First-principles data

| Formula | Symmetry | System | Method | Result | measured |
|---|---|---|---|---|---|
| rhombohedral In4GaPAs4 | R3m | - | DFT (PBEsol) | ΔE_f -0.21 eV atom⁻¹ | - |
| Cd2Nb2O7 | Fd-3m | - | HSE06 hybrid DFT | calculated minimum direct band gap 4.007 eV | - |
| orthorhombic PtSi | Pnma | - | r2SCAN-L | cell volume per atom 15.4 Å^3/atom | volume 14.79 Å³/atom (diffraction) |
| rhombohedral Ti3Mo2 | R-3m | biaxial ε_∥ = +2%, (0001) plane | r2SCAN meta-GGA | cell length a 4.584 Å; c-axis lattice parameter 13.68 Å; calculated density 6.715 g cm⁻³; average nearest-neighbor distance ⟨d_NN⟩ 2.646 Å; min. Ti–1NN distance 2.705 Å; longest Ti–neighbour distance in the first coordination sphere 3.231 Å | - |